Computed values

Calculations on AgH3NBr in P21/m with r2SCAN+D3(BJ)-ATM yield a volume per atom of 13.6 Å³/atom. In the lab, it shows a volume of 13.75 Å³/atom (100 K, diffraction).
Calculations on Sr$_{2}$ZnNAs in P2$_{1}$/m with PBEsol yield a volume per atom of 22.1 Å³/atom.
With PET-OMat-S (machine-learned potential), we obtain for Pt$_{2}$Al$_{3}$ in C2/m a volume per atom of 16.3 Å³/atom.
Calculations on La2Te3 in Fddd with PBEsol yield a volume per atom of 39.8 Å³/atom.
With optB88-vdW, we obtain for Ca$_{2}$AgInSe$_{4}$ in I-42m a volume per atom of 31.8 Å³/atom.
Calculations on Ir$_{2}$PdGa$_{3}$ in P4/mmm with r²SCAN yield a volume per atom of 14.1 Å³/atom.
With SevenNet-l3i5 (machine-learned potential), we obtain for LaZn4 in Cmcm (remark: doubtful) a volume per atom of 19.9 Å³/atom. In experiments on it, the volume is 20.01 Å³/atom (296 K, diffraction).
Calculations on Fr$_{3}$RbCuAg$_{3}$ in Fmmm with HSE06 yield a volume per atom of 46.6 Å³/atom.
With r2SCAN+D4, we obtain for BaBi$_{2}$F$_{12}$ in P-1 a volume per atom of 14.7 Å³/atom.
With LDA, we obtain for HfCo2Ni2Ga3 in P-4m2 a volume per atom of 12.3 Å³/atom.
With PBEsol, we obtain for Cr$_{2}$As in P4/nmm (remark: doubtful) a volume per atom of 12.7 Å³/atom. Experiment gives it a volume of 13.64 Å³/atom (diffraction).
Calculations on ordered ZrTe$_{0.5}$Se$_{1.5}$ in Pmn2$_{1}$ with PET-OMAD-S+D3(BJ) (machine-learned potential) yield a volume per atom of 24.0 Å³/atom.